DFT results

Within PBEsol, Cu (space group Fm-3m) is found to have an electronic density of states near the Fermi level (within about 0.2 eV) of 0.298 states/eV per atom, a Fermi velocity averaged over the Fermi surface of 10.86 10⁵ m/s, a Drude plasma energy ħω_p averaged over directions of 9.060 eV and an orientationally averaged ρλ figure of merit of 6.538 10⁻¹⁶ Ω m². As measured, it has a plasma energy of 8.8 eV (Drude fit to optical data).